First-principles data

With PBEsol, we obtain for MnRhNiSi (F-43m) a formation energy of -0.43 eV/atom.
With PET-MAD-S 1.6+D3(BJ) (machine-learned potential), we obtain for rhombohedral CdSnO3 (#155) (+0.75% uniaxial deformation along [1-100]) a volume of 12.8 Å³/atom.
Calculations on cubic MnAl4 (#229) with LDA (remark: doubtful) yield a density of states within about 0.4 eV of the Fermi level of 0.531 states/eV per atom.
In experiments on ZrTiO4 (Pbcn), the refractive index is 2.2 (film, at 500 nm). With PBEsol, we obtain for orthorhombic ZrTiO4 (#51) (under biaxial strain of -4.5% in the (001) plane, other dimensions fixed) a lowest optical phonon at the zone centre (negative if imaginary) of -184.2 cm⁻¹, a mean electronic relative permittivity of 5.437 and a long-wavelength refractive index (mean over directions) of 2.332.
Calculations on cubic perovskite KPbBr3 (Pm-3m) with r2SCAN yield a density of 3.891 g/cm³, a mean distance to the nearest neighbour of 3.205 Å, a lattice constant a of 5.919 Å and a mean distance from the K site to its 12 nearest neighbours of 4.186 Å.
Calculations on delafossite PrCuO2 with PBE yield a net magnetic moment of 0.50 μB/atom.
With PBE, we obtain for orthorhombic AuIn (#65) a volume of 21.7 Å³/atom.
Calculations on orthorhombic ZrMoIr2Si2 (#26) (at p = 8 GPa) with r2SCAN yield a volume of 14.6 Å³/atom.
Calculations on monoclinic Pt3IrSi4 (#6) (ε_biax = +1.5% in the (001) plane) with PBE yield a lattice constant a of 5.636 Å, a lattice constant b of 3.664 Å, a lattice constant c of 5.944 Å, a density of 12.04 g/cm³, a mean distance to the nearest neighbour of 2.430 Å and a shortest distance from Pt to its first shell of neighbours of 2.419 Å.
As measured, TiSi (Pnma) has a = 6.55, b = 3.64, c = 4.99 Å (published cell of synthetic TiSi, on the paper's own axes). As measured, unstrained TiSi (Pnma) has a density of 4.21 g/cm³ (X-ray). Calculations on FeB-type TiSi (Pnma) (+1% biaxial strain in the (001) plane) with PBEsol yield a lattice constant a of 6.519 Å, a lattice constant b of 3.658 Å, a lattice constant c of 4.939 Å, a density of 4.284 g/cm³, a mean distance to the nearest neighbour of 2.474 Å and a shortest distance from Si to its first shell of neighbours of 2.404 Å.
Calculations on hexagonal K3FeSi2O7 (#194) with PBE+U yield a lattice constant a of 5.587 Å and a lattice constant c of 13.64 Å.
With rev-vdW-DF2, we obtain for orthorhombic MnHfO2Br2 (#25) a net magnetic moment of 0.00 μB/atom.
Calculations on antiperovskite Co3InN (nonmagnetic calculation) with LDA yield a density of states within about 0.4 eV of the Fermi level of 1.177 states/eV per atom.
With MACE-MPA-0 (machine-learned potential), we obtain for trigonal Cu2RhPt (#156) a formation energy of 0.01 eV/atom.
Calculations on orthorhombic MnFe2NiB2 (#35) with PBEsol yield a density of 7.957 g/cm³, a mean distance to the nearest neighbour of 2.108 Å, a lattice constant a of 4.121 Å, a lattice constant b of 7.150 Å, a lattice constant c of 6.995 Å and a mean distance from the Ni site to its 15 nearest neighbours of 2.450 Å.
With PBEsol, we obtain for hexagonal V2InC (#194) (ε_biax = +3% in the (0001) plane) a density of states within about 0.2 eV of the Fermi level of 0.783 states/eV per atom, an energy relative to the unstrained cell of 20.56 meV/atom and a mean in-plane stress, positive in tension of 6.870 GPa.